DFT results

ZrSnSTeSe2, 2D slab by LDA => formation energy -0.71 eV per atom
WMoTe4 (C2/m) by rev-vdW-DF2 => lattice constant a 28.81 Å, lattice constant b 3.537 Å, lattice constant c 6.124 Å, density 8.608 g/cm³, mean distance to the nearest neighbour 2.733 Å, β of the conventional cell 102.3 °
Pt2AgZn (No. 123), substitutional Al on the Ag site (Al_Ag), 1 of 8 replaced by PET-MAD-S 1.6 (machine-learned potential) => substitution energy -2.19 eV
w-BN (P63mc), (11-20) surface, 7.7 Å film by non-SCC DFTB+LJ (tight binding) => computed smallest direct gap 4.785 eV; vs experimental value: BN (hexagonal (layered), P63/mmc): smallest direct gap 6.42 eV (film, 300 K, photocurrent excitation spectroscopy)
ordered Mg0.6Zn0.4O (No. 166), neutral Mg-on-Zn antisite (Mg_Zn), 40-atom cell, μi = μi(pure element) by MACE-MPA-0 (machine-learned potential) => formation energy -2.86 eV
A-type La2O3, (11-20) slab, film thickness 7.8 Å by HSE06@PBE => computed smallest direct gap 4.166 eV; vs experimental value: La2O3 (C-form, Ia-3): optical gap 5.6 eV (film, onset of strong absorption, UV absorption edge)
lautite (CuAsS) by PBE (remark: doubtful: it includes the strain energy of another functional's geometry) => formation energy -0.17 eV per atom; vs experimental value: formation enthalpy -64.3 kJ/mol (at 298 K, by electromotive force measurements)
NaLi2H3 (P-3m1), (10-10) surface, 7.9 Å film by PBEsol => ionization energy 3.49 eV
NbPt2Al3 (No. 26), (110) slab, film thickness 7.4 Å by PBEsol => work function 4.61 eV
MoSi2-type Cr2Al, substitutional Si on the Al site (Si_Al), with 20% silicon by PBE => density of states within about 0.4 eV of the Fermi level 0.743 states/eV per atom
Ag3In2BiO6 (C2/m), Ti substituting for In, 1 in 6 by PBE+U => computed widest gap near the Fermi level 1.861 eV, computed gap between filled and empty levels 0.000 eV
GaPO4 (C2221), (110) surface, 9.7 Å film by HSE06@PBE => electron affinity 3.44 eV
YInN2 (P3m1) by PBEsol => density 5.848 g/cm³, mean distance to the nearest neighbour 2.188 Å, lattice constant a 3.690 Å, lattice constant c 16.74 Å, mean distance from In to its 4 nearest neighbours 2.192 Å
Mg2SnBr6 (No. 12), 2D slab, thickness of 2 layers by revPBE+D3(BJ) => electron affinity 3.36 eV
ordered Hg0.5Zn0.5Te (No. 160) by MACE-MPA-0 (machine-learned potential) => volume 33.3 Å³ per atom
Pb4SnSe5 (No. 139), (100) slab, film thickness 8.8 Å by PBE => surface energy 0.24 J/m²